Calculated properties

With HSE06, we obtain for Mg3Sn2SiN6 (space group P31m) a theoretical band gap of 0.97 eV.
With r2SCAN, we obtain for the (1 1 0) face of AgTi2 (space group #139) (12.1 Å film) a theoretical band gap of 0.00 eV.
Calculations on the (0 1 0) face of PdPtGe2 (space group #26) (6.3 Å film) with PBE yield a theoretical band gap of 0.00 eV.
With HSE06@PBE, we obtain for the (11-20) face of sodium bismuth sulfide (NaBiS2) (space group #166) (8.1 Å film) a theoretical band gap of 2.54 eV. Experimentally, NaBiS2 (alloy, Fm-3m) has a band gap of 1.4 eV (nanostructure, optical absorption).